Simulation summary

ordered Zn0.25Cd0.75S0.25Se0.5Te0.25 in Amm2, #38 by GGA-PBEsol => volume 27 Å³/atom
MgBeZn4S6 in P3m1, #156 by r²SCAN => volume 19 Å³/atom
spinel CuGa2O4 in Fd-3m by r²SCAN => volume 10 Å³/atom
ScWN3 in Pmc21, #26 by PET-MAD-S 1.6 (machine-learned potential) => volume 12 Å³/atom
Mg2Au3Sb in P-3m1, #164 by r²SCAN => volume 19 Å³/atom
HfGeO4 in Cmmm, +2% biaxial strain in the (001) plane by r²SCAN => volume 11 Å³/atom; vs experiment: unstrained HfGeO4 (I41/a): volume = 10.34 Å³/atom (diffraction)
HfZrO4 in P-4m2, at 5 GPa by DFT-LDA => volume 10 Å³/atom
BaCa2Bi2 in P-3m1, #164 by GGA-PBEsol => volume 39 Å³/atom
Sc2TiN2 in R-3m by r²SCAN => volume 13 Å³/atom
Ti3RePt2 in P4/mmm, #123 by OFR2 => volume 15 Å³/atom
VMo3Cu4Al4 in I4mm, at 16 GPa by GGA-PBEsol => volume 13 Å³/atom
LaPt2Ge2 in I4/mmm by DFT-LDA => volume 19 Å³/atom